Q: What does PET-OMAD-S+D3(BJ) (machine-learned potential) give for rhombohedral In₂Sb₂S₃Te₃ (space group R3m, no. 160)?
A: The bulk modulus is 50 GPa.

Task: estimate the PET-OMat-S (machine-learned potential) result for monoclinic Cu₃AgZn₂Zr₂Se₈ (space group C2, no. 5).
Answer: bulk modulus 56 GPa

Task: estimate the SevenNet-0 (machine-learned potential) result for cubic Mn₄Co₈Pb₃Sb (space group Pm3̄m, no. 221).
Answer: bulk modulus 171 GPa

Q: What does MEAM (force field) give for orthorhombic CrCo₅ (space group Amm2, no. 38)?
A: The bulk modulus is 200 GPa.

Task: estimate the PET-OMat-S (machine-learned potential) result for monoclinic Sc₅S₆ (space group C2/m, no. 12).
Answer: bulk modulus 80 GPa

Task: estimate the PBEsol result for monoclinic Nb₄Pd₃PtGe₄ (space group Pm, no. 6).
Answer: bulk modulus 203 GPa

Q: What does PBEsol give for orthorhombic Ba₃SrSeTe₃ (space group Amm2, no. 38)?
A: The bulk modulus is 35 GPa.

Task: estimate the SevenNet-0+D3(BJ) (machine-learned potential) result for Bi4Sb2SeTe8 (space group Cm).
Answer: bulk modulus 40 GPa

Task: estimate the PET-MAD-S 1.6 (machine-learned potential) result for monoclinic Mg₂Ga₂Al₃ (space group C2/m, no. 12).
Answer: bulk modulus 63 GPa

Q: What does PET-OMAD-S+D3(BJ) (machine-learned potential) give for orthorhombic CdNb₂O₆ (space group Amm2, no. 38)?
A: The bulk modulus is 56 GPa.

Q: What does MACE-MPA-0 (machine-learned potential) give for Th4N2Bi2SO (space group C222)?
A: The bulk modulus is 71 GPa.

Task: estimate the PBEsol result for tetragonal V₃CoNi₂ (space group P4/mmm, no. 123).
Answer: bulk modulus 234 GPa

Q: What does PET-MAD-S 1.6+D3(BJ) (machine-learned potential) give for Te2BiAsCl2 (space group Cm)?
A: The bulk modulus is 21 GPa.

Q: What does PBEsol give for monoclinic PtNiCu₆ (space group C2/m, no. 12)?
A: The bulk modulus is 190 GPa.

Q: What does PBEsol give for Ta2NbAsP2 (space group Amm2)?
A: The bulk modulus is 201 GPa.

Q: What does PBEsol give for monoclinic ScNi₈P₂ (space group C2/m, no. 12)?
A: The bulk modulus is 203 GPa.

Task: estimate the EAM (force field) result for Ag7Al (space group I4/mmm).
Answer: bulk modulus 100 GPa

Task: estimate the PBEsol result for tetragonal NaAgGa₂Te₄ (space group I4̄2m, no. 121).
Answer: bulk modulus 37 GPa

Task: estimate the MACE-MPA-0 (machine-learned potential) result for cubic ZrRuNiIn (space group F4̄3m, no. 216).
Answer: bulk modulus 147 GPa

Q: What does MACE-MPA-0 (machine-learned potential) give for hexagonal Y₁₀Ga₃As₃ (space group P6̄2m, no. 189)?
A: The bulk modulus is 61 GPa.

Q: What does PET-OMAD-S+D3(BJ) (machine-learned potential) give for monoclinic In₂Al₄Te₅Se (space group Cm, no. 8)?
A: The bulk modulus is 30 GPa.

Task: estimate the r²SCAN result for orthorhombic YAlO₃.
Answer: bulk modulus 210 GPa
As measured, YAlO3 (Pnma) has a bulk modulus of 192 GPa (isothermal equation of state from diffraction to 8.8 GPa).

Task: estimate the MACE-MPA-0 (machine-learned potential) result for trigonal LiAgMn₂TiSe₆ (space group P312, no. 149).
Answer: bulk modulus 47 GPa

Q: What does PBEsol give for monoclinic FrCsAu₆Se₄ (space group C2/m, no. 12)?
A: The bulk modulus is 13 GPa.

Q: What does r²SCAN give for trigonal Li₂TeF₆ (space group P3̄1m, no. 162)?
A: The bulk modulus is 62 GPa.

Q: What does PET-MAD-S 1.6 (machine-learned potential) give for monoclinic PdSnTe₄ (space group P2₁/c, no. 14)?
A: The bulk modulus is 42 GPa.

Task: estimate the SevenNet-0 (machine-learned potential) result for trigonal Ba₃Fe₂ZnO₉ (space group P3̄m1, no. 164).
Answer: bulk modulus 117 GPa

Task: estimate the MACE-MPA-0 (machine-learned potential) result for trigonal MgCd₄ZnTe₆ (space group P3m1, no. 156).
Answer: bulk modulus 35 GPa

Q: What does PET-OMat-S (machine-learned potential) give for tetragonal Ca₉In₄ (space group I4/m, no. 87)?
A: The bulk modulus is 26 GPa.

Q: What does r²SCAN give for Au5Ga2SnPb (space group Cm)?
A: The bulk modulus is 83 GPa.

Q: What does PET-MAD-S 1.6+D3(BJ) (machine-learned potential) give for tetragonal Cs₂PtF₄Cl₂ (space group I4/mmm, no. 139)?
A: The bulk modulus is 19 GPa.

Q: What does PET-MAD-S 1.6 (machine-learned potential) give for orthorhombic ZnIr₂Pd₅ (space group Imma, no. 74)?
A: The bulk modulus is 193 GPa.